r2SCAN predicts that Sr2NbWO6 [P4/m] (at 8 GPa) has a volume of 12.4 Å³ per atom.

PBEsol predicts that triclinic Cd$_{2}$PbS$_{3}$ [P1] (remark: doubtful: the cells may differ in a second way, such as a distortion that only some of them made, so their differences needn't come from the stated change) has a volume of 24.4 Å³ per atom.

In experiments on unstrained MoP (P-6m2), the volume is 14.35 Å³/atom (diffraction). PET-MAD-S 1.6 (machine-learned potential) predicts that WC-type molybdenum phosphide ((0001) in-plane biaxial strain of +3.6%) has a volume of 15.2 Å³ per atom.

PET-OMat-S (machine-learned potential) predicts that cubic Co$_{2}$PbV [Fm$\bar{3}$m] has a volume of 14.4 Å³ per atom.

PBE gives orthorhombic ordered CdSe$_{0.5}$S$_{0.5}$ [Pmn2$_{1}$] ((001) in-plane biaxial strain of +1.5%) a volume of 28.1 Å³ per atom.

In the lab, ScB12 (Fm-3m) shows a volume of 7.80 Å³/atom (diffraction). RPBE gives cubic scandium dodecaboride a volume of 7.8 Å³ per atom.

PBEsol gives tetragonal ordered Hf$_{0.5}$Zr$_{0.5}$SiO$_{4}$ [I$\bar{4}$] a volume of 9.7 Å³ per atom.

PBEsol gives monoclinic CaGa$_{8}$Sc [C2/m] a volume of 19.1 Å³ per atom.